First-principles data

With r2SCAN, we obtain for rhodium phosphide (RhP) (space group Cmcm, No. 63) a volume of 15 Å³/atom.
With MS0, we obtain for Ba$_2$Au$_3$Ga intermetallic (space group Pmm2, No. 25) a volume of 28 Å³/atom.
Calculations on sodium silver fluoride (NaAgF$_6$) (space group R$\bar{3}$, No. 148) with r2SCAN (remark: doubtful: two programs disagree under PBEsol) yield a volume of 14 Å³/atom.
With HSE12s, we obtain for LaIn$_2$Al$_2$ intermetallic (space group I4/mmm, No. 139) a volume of 24 Å³/atom.
With PET-OMat-S (machine-learned potential), we obtain for Mo (-0.5% uniaxial strain along [110]) a volume of 16 Å³/atom. In experiments on unstrained Mo (Im-3m), the volume is 15.58 Å³/atom (diffraction).
Calculations on ordered AuAlSe$_{0.5}$S$_{1.5}$ (space group Cm, No. 8) with r2SCAN yield a volume of 24 Å³/atom.
With rSCAN, we obtain for NiCuAl$_2$ intermetallic (space group P3m1, No. 156) a volume of 13 Å³/atom.
With HSE06, we obtain for Al$_3$BN$_2$P$_2$ (space group P$\bar{4}$m2, No. 115) a volume of 13 Å³/atom.
With OFR2, we obtain for iron aluminum vanadium silicide (Fe$_6$Al$_3$VSi$_2$) (space group Cmmm, No. 65) a volume of 11 Å³/atom.
Calculations on RuPt$_2$ intermetallic (space group P$\bar{3}$m1, No. 164) with r2SCAN yield a volume of 15 Å³/atom.
Calculations on MgAg$_2$Al$_2$ intermetallic (space group C2/m, No. 12) (+3.6% biaxial strain in the (001) plane) with EAM (force field) (remark: doubtful: it relaxed to a cell whose proportions differ from the given one's by over 8%) yield a volume of 19 Å³/atom.
Calculations on SrBrCl (space group F$\bar{4}$3m, No. 216) with PET-OMAD-S (machine-learned potential) yield a volume of 30 Å³/atom.
With HSE06, we obtain for KNa2Ag3SbP (space group R3m) a volume of 26 Å³/atom.
Calculations on Sn3GeO8 (space group P-4m2) (at 10 GPa) with PBEsol yield a volume of 12 Å³/atom.
With PBEsol, we obtain for cesium calcium copper selenide (CsCaCuSe$_2$) (space group Cmme, No. 67) a volume of 32 Å³/atom.
Calculations on Rb$_2$CN$_2$ (space group C2/m, No. 12) with rSCAN yield a volume of 20 Å³/atom.